First-principles data

Crystal; Space group; Case; Functional; Result; expt.
Sc2O3; No. 167; (0001) face, 4.8 Å film; PBEsol; conduction band minimum below the vacuum level 1.47 eV; -
SbTe; P-3m1; -; PBEsol; calculated VBM–CBM gap 0.00 eV; -
Pb3Sn; No. 194; (0001) face, 5.6 Å film; PBE; vacuum work function 3.93 eV; -
A-type Y2O3; -; (11-20) face, 3.7 Å film; HSE06@PBE; calculated VBM–CBM gap 4.24 eV; bulk Y2O3 (cubic, Ia-3): band gap = 5.6 eV
MnO2; No. 102; -; PBEsol; maximum local spin moment 2.437 Bohr magnetons; MnO2 (rutile, P42/mnm): ordered moment = 2.34 μB (for Mn, neutron scattering)
BeSiP2; No. 160; (11-20) face, 7.2 Å film; PBEsol; conduction band minimum below the vacuum level 5.05 eV; -
Si3C2Ge; No. 20; (110) face, 9.1 Å film; PET-OMAD-S (machine-learned potential); specific surface energy 1.47 J/m2; -
2H delafossite CuInO2; -; neutral copper vacancy defect (Vac_Cu), 32-atom cell, from the pure elements; PET-OMat-S (machine-learned potential); defect formation energy 1.00 eV; -
SnIrO4; I41md; neutral O interstitial, 24-atom cell, from the pure elements; MACE-MPA-0 (machine-learned potential); defect formation energy 1.99 eV; -
D019 MoCo3; No. 194; -; PBEsol; "N(E) within ~0.2 eV of EF 0.916 states/eV per atom; spin polarization near EF -1.90 %; maximum local spin moment 0.261 Bohr magnetons"; -
MgO; -; (110) face, 11.9 Å film; HSEsol; calculated VBM–CBM gap 3.54 eV; bulk MgO (rock-salt, Fm-3m): band gap = 7.8 eV (approximate)
Sn2Si4C5Ge; Pm; -; r2SCAN; "lattice parameter a 4.599 Å; unit cell dimension b 3.183 Å; lattice constant c 10.85 Å"; -